First-principles data

Task: estimate the GGA-PBEsol result for a neutral N vacancy (site 4 of 6) in Y4InAlN6 in P3m1 (36-atom cell).
Answer: calculated widest gap near the Fermi level 0.582 eV and calculated gap between filled and empty levels 0.000 eV

Q: What does GGA-PBE give for InGa₃Al₂N₆ in P4̄m2, tetragonal?
A: The calculated widest gap near the Fermi level is 1.612 eV and the calculated gap between filled and empty levels is 1.612 eV.

Q: What does GGA-PBEsol give for a (0001) slab of β-Sn₃N₄ (d_slab = 8.6 Å)?
A: The electron affinity is 5.74 eV.

Task: estimate the GGA-PBEsol result for Ta₂Nb₃CN₄ in Cm, monoclinic.
Answer: density of states within about 0.4 eV of the Fermi level 0.298 states/eV per atom

Q: What does HSE06@PBE give for CsGaS₂-mC16 in C2/c, monoclinic?
A: The calculated smallest direct gap is 4.040 eV.

Task: estimate the GGA-PBEsol result for a freestanding sheet of WVSe₃S.
Answer: mean distance to the nearest neighbour 2.414 Å, height between the outermost atoms 3.310 Å, lattice constant a 3.243 Å, lattice constant b 5.626 Å, mean distance from S to its 3 nearest neighbours 2.336 Å and mean distance from Se to its 3 nearest neighbours 2.503 Å

Task: estimate the HSE06@PBE result for a (110) slab of zincblende SiSn (film thickness: 6.4 Å, termination: H).
Answer: calculated smallest direct gap 2.098 eV

Task: estimate the WC result for MoO3-II in P21/m (remark: doubtful: it includes the strain energy of another functional's geometry).
Answer: energy of formation -1.93 eV/atom
In the lab, MoO3 (Pnma) shows a formation enthalpy of -745.3 kJ/mol (298 K, Kubaschewski thermochemical tables).

Task: estimate the SevenNet-l3i5 (machine-learned potential) result for a (010) slab of In₂Ga₂AlAs₅ in Cm, monoclinic (d_slab = 6.1 Å).
Answer: surface energy 0.53 J/m2

Task: estimate the LDA result for Li substituting for Fe in a sheet of FeS (25% Li).
Answer: work function 5.02 eV

Q: What does LDA give for Pt₃TeSe₅ in P3m1, trigonal?
A: The density of states within about 0.4 eV of the Fermi level is 0.285 states/eV per atom.

Q: What does PBE+D3(BJ) give for a freestanding sheet of LuLaTe₆ in Amm2, orthorhombic (2-layer stack) (remark: doubtful)?
A: The cleavage energy is 0.41 J/m2.